crystal & symmetry & system & theory & result & experimental value \\
\hline
rock-salt ZnO & Fm-3m & +1.5% uniaxial strain along [001] & PBEsol & lowest zone-centre optic mode frequency (negative when imaginary) 179.6 cm-1 & - \\
ordered Ga0.5Al0.5AsSb2 & Cm, #8 & - & r2SCAN & density 5.952 g/cm³; mean nearest-neighbour (NN) spacing 2.678 Å; lattice constant a 13.68 Å; lattice constant b 5.626 Å; c-axis lattice parameter 5.706 Å; lattice angle β of the conventional cell 111.2 deg & - \\
Bi2O2Se & I4/mmm, #139 & +3% isotropic strain within the (110) plane & PBEsol+D3 & volume 19.2 Å³ per atom & unstrained Bi2O2Se (I4/mmm): volume 18.49 Å³/atom (diffraction) \\
InSbS2 & P4/mmm & - & MACE-MPA-0 (machine-learned potential) & Voigt–Reuss–Hill shear modulus 11.93 GPa; Hill-averaged Young's modulus 33.44 GPa; C11 73.42 GPa; C12 68.28 GPa; C13 27.69 GPa; C33 115.6 GPa & - \\